Crystal; Symmetry; Case; measured; Theory; Remark; Result
vanadium tungsten niobium oxide (VWNbO6); Cm; -; -; PBE; -; ΔHf -2.22 eV/atom
ZrTiS2Se2; P3m1; -; -; PBE+D3(BJ); without LO-TO splitting; highest Γ-point phonon frequency 344 cm^-1
strontium iodide (SrI2); Fm-3m; -; SrI2 (Pbca): volume = 41.18 Å³/atom (diffraction); MACE-MPA-0 (machine-learned potential); -; volume 43.5 Å³/atom
Pt2Pd2GeSi3; Pm; -3.6% uniaxial deformation along [100]; -; PBEsol; -; volume 14.9 Å³/atom
CuCd; Pm-3m; -; -; r²SCAN; without LO-TO splitting; highest Γ-point phonon frequency 163 cm^-1
VPt7Si5Ge3; Pm; -; -; PET-OMat-S (machine-learned potential); -; bulk modulus B0 155 GPa
intermetallic LiZnGa2; P2/m; -; -; r²SCAN; -; ΔHf -0.13 eV/atom
Sn4SSe4Te3; Pm; -; -; r²SCAN; -; D(E) averaged from about 0.4 eV below to about 0.4 eV above EF 0.348 states/eV per atom